compound & space group & case & experiment & theory & remark & result \\
\hline
Fe$_2$Al$_5$Ge$_5$ & Cmcm, No. 63 & - & - & GGA-PBE & - & ΔH$_f$ -0.02 eV/atom \\
Cd$_2$PCl & R3m, No. 160 & +2.4% (0001) biaxial strain, out-of-plane dimension fixed & - & vdW-DF-cx & - & strain energy E$_s$ 10.74 meV/atom; half-trace of the in-plane stress tensor (compression negative) 2.425 GPa \\
Tb$_3$Fe$_6$In$_2$ & Im-3m, No. 229 & - & - & GGA-PBE & - & ΔH$_f$ -0.01 eV/atom \\
SnSeTe & - & 2D sheet, biaxial in-plane strain ε = +3.6% & - & MACE-MPA-0 (machine-learned potential) & - & strain energy E$_s$ 20.37 meV/atom; average in-plane stress (tensile positive) 1.783 N/m \\
K2Cu2SeTe & P4mm & - & - & r²SCAN & doubtful & hole effective mass m$_h$* harmonically averaged over directions 0.472 m_e \\
AgCu$_3$Ru$_2$S$_6$ & C2/m, No. 12 & - & - & WC & - & density of electronic states g(E) within roughly 0.4 eV on either side of the Fermi level 0.662 states/eV per atom \\
MnS & Cmc2$_1$, No. 36 & - & MnS (F-43m): volume = 21.95 Å³/atom (diffraction) & r²SCAN & - & cell volume per atom 21.4 Å³ per atom \\
Y$_3$GaP$_4$ & P3m1, No. 156 & at 8 gigapascals & - & GGA-PBE & - & cell volume per atom 24.0 Å³ per atom \\
beta-Si$_3$N$_4$ & P6$_3$/m, No. 176 & +1% (10-10) biaxial strain, out-of-plane dimension fixed & Si3N4 (amorphous): electron mass = 0.5 m_e (film, approximate value) & GFN1-xTB (tight binding) & - & m$_e$* 1.28 m_e \\
LiCo$_2$GaO$_4$ & C2/m, No. 12 & - & - & GGA-PBEsol & doubtful & density of electronic states g(E) within roughly 0.2 eV on either side of the Fermi level 0.088 states/eV per atom \\
Cd$_2$HfSnO$_6$ & P4/mmm, No. 123 & - & - & GGA-PBE & - & cell volume per atom 13.6 Å³ per atom \\
AgMnOsO$_4$ & P4$_1$22, No. 91 & - & - & PBE+U & - & unit-cell edge length a 6.553 Å; lattice parameter c 8.524 Å \\
cubic diamond (C) & - & - & bulk modulus = 420 GPa (diamond, single crystal) & WC & - & B$_0$ 435 GPa \\
ordered W$_{0.5}$Mo$_{0.5}$N & Pmm2, No. 25 & - & - & GGA-PBE & - & longest N bond length in the first coordination shell 2.238 Å \\
Ca2Ag3Ga3 & Pm & +1.5% biaxial strain in the (010) plane & - & GGA-PBE & - & density of electronic states g(E) within roughly 0.2 eV on either side of the Fermi level 0.480 states/eV per atom; strain energy E$_s$ 2.284 meV/atom; half-trace of the in-plane stress tensor (compression negative) 1.262 GPa \\
NbW$_2$CN$_2$ & P-6m2, No. 187 & - & - & GGA-PBEsol & - & lowest zone-center optical phonon frequency (negative if imaginary) 142.3 1/cm \\
Sc$_2$Ge$_2$O$_5$ & P-3m1, No. 164 & - & - & rev-vdW-DF2 & - & lowest zone-center optical phonon frequency (negative if imaginary) -155.2 1/cm \\
Hf$_3$Mo$_3$C$_4$Si$_2$ & P-3m1, No. 164 & - & - & GGA-PBE & - & density 9.761 g cm⁻³; average nearest-neighbor distance 2.273 Å; unit-cell edge length a 3.197 Å; lattice parameter c 17.83 Å; average Hf-site bond length (first coordination sphere) 2.261 Å \\
c-HfO$_2$ & - & - & HfO2 (phase not stated): band gap = 5.65 eV (indirect) & HSE06@PBE & - & calculated VBM–CBM gap 5.58 eV \\
ordered In$_{0.5}$Al$_{1.5}$BN$_3$ & P3m1, No. 156 & - & - & HSE06@PBE & - & calculated E$_g$ (direct) 2.118 eV \\
ordered GaP$_{0.25}$As$_{0.25}$Sb$_{0.5}$ & Pm, No. 6 & -1.2% strain applied along the [100] axis & - & GGA-PBEsol & - & cell volume per atom 24.9 Å³ per atom \\
SiO$_2$ & I4$_1$/amd, No. 141 & - & SiO2 (P3121): volume = 12.58 Å³/atom (diffraction) & SevenNet-0+D3(BJ) (machine-learned potential) & - & cell volume per atom 8.6 Å³ per atom \\
NbPtS$_4$ & P2/m, No. 10 & using the NbPtSe$_4$ cell parameters & - & r²SCAN+D3(BJ) & - & density of electronic states g(E) within roughly 0.2 eV on either side of the Fermi level 0.552 states/eV per atom \\
ordered W$_{0.5}$Mo$_{0.5}$O$_3$ & Cmmm, No. 65 & at 15 gigapascals & - & HSEsol & - & calculated VBM–CBM gap 1.26 eV \\
Li$_3$Pt & Fm-3m, No. 225 & - & - & GGA-PBEsol & doubtful & average nearest-neighbor distance 2.599 Å; unit-cell edge length a 6.001 Å; mean bond length between the Pt site and its 12 nearest neighbours 2.733 Å \\
ZrTiN2 & P4/mmm & - & - & GGA-PBE & - & density of electronic states g(E) within roughly 0.2 eV on either side of the Fermi level 0.407 states/eV per atom; mean Fermi speed 7.448 10⁵ m/s \\
Co$_2$InSb & C2/m, No. 12 & (100) in-plane biaxial strain of -4.5% & - & GGA-PBEsol & - & longest Sb bond length in the first coordination shell 2.589 Å; out-of-plane strain ε$_⊥$ for the (100) orientation 5.050 % \\
Zr3Ag & Pm-3m & -1.5% biaxial strain in the (001) plane & - & GGA-PBEsol & - & density 7.808 g cm⁻³; average nearest-neighbor distance 3.026 Å; minimum first-shell coordination distance d$_{min}$ of Ag 3.026 Å; longest Ag bond length in the first coordination shell 3.080 Å; out-of-plane strain ε$_⊥$ for the (001) orientation 2.006 % \\
In$_2$GaPAs$_2$ & Imm2, No. 44 & - & - & PET-OMat-S (machine-learned potential) & - & cell volume per atom 26.5 Å³ per atom \\
Fe$_4$RhCo$_3$ & P4/mmm, No. 123 & - & - & GGA-PBEsol & - & magnetic moment 2.18 μB/atom \\
paraelectric LiNbO$_3$ & - & (0001) in-plane biaxial strain of +3% & unstrained LiNbO3 (R3c): optical gap = 3.68 eV (direct, stoichiometric composition) & rev-vdW-DF2 & - & calculated VBM–CBM gap 2.31 eV \\
Ti$_6$Co$_{16}$Ge$_7$ & Fm-3m, No. 225 & - & - & GGA-PBE & - & ΔH$_f$ -0.38 eV/atom \\